Computed values

Formula, Symmetry, Functional, Bulk modulus [GPa], expt.
calcium bismuth lead nitride Ca6BiPbN2, "Fm-3m, No. 225", DFT-PBEsol, 57, -
ordered AlP0.6Sb0.4, "R3m, No. 160", PET-OMat-S (machine-learned potential), 63, -
zirconium molybdenum nitride ZrMoN2, "R-3m, No. 166", PET-OMAD-S (machine-learned potential), 282, -
Ga3Sc4PN8, "Pm, No. 6", PET-OMAD-S (machine-learned potential), 148, -
Ga2TeSe, R3m, DFT (LDA), 30, -
LiSbTe2, "Fd-3m, No. 227", PET-OMat-S (machine-learned potential), 33, -
galena (lead(II) sulfide), "Fm-3m, No. 225", DFT-PBE, 55, "bulk modulus = 59.3 GPa (galena, single crystal, 298 K, from single-crystal elastic constants)"
Hg4S2SeTe, "P3m1, No. 156", PET-OMat-S (machine-learned potential), 41, -
diamond-cubic germanium, "Fd-3m, No. 227", DFT-PBEsol, 67, bulk modulus = 77 GPa (diamond cubic)
KRbGe2O3, R-3m, MACE-MPA-0 (machine-learned potential), 30, -
VTi4CN4, "R3m, No. 160", GFN1-xTB (tight binding), 228, -
silicon (Si), "C2/m, No. 12", DFT-PBE, 81, "Si (diamond, Fd-3m): bulk modulus = 98.8 GPa"